{"formula": "Ba2 O6 Ti1 Zr1", "sg": "P4mm", "xc": "HSE03", "calculated largest spacing between adjacent energy levels near the Fermi level [eV]": 3.731, "calculated gap between the highest occupied and lowest unoccupied levels [eV]": 3.731, "experimental value": "Ba2 O6 Ti1 Zr1 (alloy, Pm-3m): band gap = 3.3 eV (diffuse reflectance)"}
{"formula": "Pb2ZrTiO6", "sg": "Pm", "case": "neutral Pb vacancy, 30-atom cell", "xc": "DFT (PBEsol)", "calculated largest spacing between adjacent energy levels near the Fermi level [eV]": 1.595, "calculated gap between the highest occupied and lowest unoccupied levels [eV]": 1.107}
{"formula": "Al3 Ga3 N5 P1", "sg": "P1", "xc": "DFT (PBEsol)", "calculated largest spacing between adjacent energy levels near the Fermi level [eV]": 1.640, "calculated gap between the highest occupied and lowest unoccupied levels [eV]": 1.640}
{"formula": "Al1 As1 In2 P2", "sg": "P3m1", "xc": "r2SCAN meta-GGA", "calculated largest spacing between adjacent energy levels near the Fermi level [eV]": 1.120, "calculated gap between the highest occupied and lowest unoccupied levels [eV]": 1.120}
{"formula": "In8 N1 O11", "sg": "P1", "case": "middle impurity pair", "xc": "r2SCANh+D4", "remark": "doubtful: the cells may differ in a second way, such as a distortion that only some of them made, so their differences needn't come from the stated change", "calculated largest spacing between adjacent energy levels near the Fermi level [eV]": 1.655, "calculated gap between the highest occupied and lowest unoccupied levels [eV]": 1.655}
{"formula": "zinc-blende ZnS", "sg": "F-43m", "case": "In substituting for Zn, 1 in 16", "xc": "DFT (PBEsol)", "calculated largest spacing between adjacent energy levels near the Fermi level [eV]": 1.568, "calculated gap between the highest occupied and lowest unoccupied levels [eV]": 0.000, "experimental value": "undoped ZnS (cubic, F-43m): band gap = 3.68 eV (298 K)"}
{"formula": "ScAl3O6", "sg": "P-3m1", "case": "Sn substituting for Al (6-fold site), 16.7% Sn", "xc": "DFT (PBEsol)", "calculated largest spacing between adjacent energy levels near the Fermi level [eV]": 1.677, "calculated gap between the highest occupied and lowest unoccupied levels [eV]": 0.000}
{"formula": "Mo1 S3 Te1 W1", "sg": "P3m1", "case": "selenium at the sulfur position (Se(S)) (site 1 of 3), on 1 of 12 sublattice sites", "xc": "HSE06@PBE", "calculated largest spacing between adjacent energy levels near the Fermi level [eV]": 0.969, "calculated gap between the highest occupied and lowest unoccupied levels [eV]": 0.969}